Simulation summary

Crystal & Space group & System & experimental value & Method & Remark & Result \\
\hline
CaMgTe2Se8 & I-4 & - & - & PBEsol & - & average DOS within approximately ±0.4 eV of the Fermi level 0.471 states/eV per atom \\
cubic ZrOS & - & - & - & PBEsol & without LO-TO splitting & highest optical phonon frequency at Γ 584 cm-1 \\
SiO$_2$ & P3$_2$21 & at 9 GPa & - & PBE+D3(BJ) & - & enthalpy difference with respect to the P3121 structure 0.000 meV atom⁻¹ \\
InAlGaN$_3$ & Cm & - & - & PET-MAD-S 1.6 (machine-learned potential) & - & E$_f$ -0.75 eV atom⁻¹ \\
Se & Pbam & - & Se (P21/c): volume 28.47 Å³/atom (173 K, diffraction) & PBE+D3 & - & cell volume per atom 22.8 Å^3/atom \\
ordered GaSe$_{0.5}$S$_{0.5}$ & - & 2D slab & - & LDA (VWN) & - & computed direct band gap 2.288 eV \\
MoTaTe$_4$ & P-6m2 & -1% biaxial strain in the (0001) plane & - & rev-vdW-DF2 & - & out-of-plane strain ε$_⊥$ for the (0001) orientation 0.684 % \\
trigonal Te & - & +2.4% uniaxial strain along [0001] & unstrained Te (crystalline tellurium, P3121): highest zone-centre phonon 142 cm⁻¹ (Raman scattering) & rev-vdW-DF2 & without LO-TO splitting & highest optical phonon frequency at Γ 118 cm-1 \\
Pb$_2$BiTaO$_6$ & P4/mmm & - & - & LAK & - & average DOS within approximately ±0.2 eV of the Fermi level 0.147 states/eV per atom \\
ScRh6C2Se2 & Pm & - & - & PET-OMAD-S (machine-learned potential) & - & E$_f$ -0.17 eV atom⁻¹ \\
4H-SiC & P6$_3$mc & +1% uniaxial strain along [0001] & unstrained SiC (4H, P63mc): band gap 3.23 eV (indirect) & GFN1-xTB (tight binding) & - & computed bandgap energy 2.37 eV \\
ordered Hg$_{0.5}$Zn$_{0.5}$Se & P3m1 & - & - & r2SCAN & - & computed direct band gap 0.302 eV \\